| crystal | symmetry | system | theory | remark | formation energy per atom [eV per atom] | measured |
|---|---|---|---|---|---|---|
| B19 TiPd | - | - | MACE-MPA-0 (a learned potential that was trained on PBE), at its own relaxed structure and not DFT's | - | -0.55 | - |
| cubic SrTiO3 | Pm-3m | - | rVV10 | - | -3.38 | formation enthalpy = -1671 kJ/mol (298 K, Kubaschewski's thermochemical tables) |
| Ni2HfGa | Fm-3m | on the r2SCAN structure | RPA | - | -0.55 | - |
| NaIn(TeO3)2 | Pbca | - | revPBE+D3 | - | -1.30 | - |
| CsSnI3 | Pnma | - | HSE | it relaxed far from the starting structure | -1.03 | - |
| Bi6Cu3S10I | Pnma | - | BLYP | it relaxed far from the starting structure | -0.30 | - |
| Sr4V2O4(Se2O5)(SeO3)4 | Fdd2 | - | HSE06+D3 | - | -1.85 | - |
| rock-salt SrS | - | - | r²SCAN | - | -2.46 | formation enthalpy = -472.4 kJ/mol (298 K) |
| pyrite-type NiS2 | - | - | revTPSS | - | -0.23 | formation enthalpy = -125 kJ/mol |
| CrB-type PrNi | - | - | vdW-DF3-opt2 | - | -0.33 | formation enthalpy = -56.2 kJ/mol (298 K, high temperature calorimetry) |
| Na2Ti3O7 | P21/m | - | r²SCAN | - | -3.02 | formation enthalpy = -3482 kJ/mol (298 K, Kubaschewski's thermochemical tables) |
| OsO4 | C2/c | - | r2SCAN+rVV10 | - | -1.02 | formation enthalpy = -0.8169 eV/atom |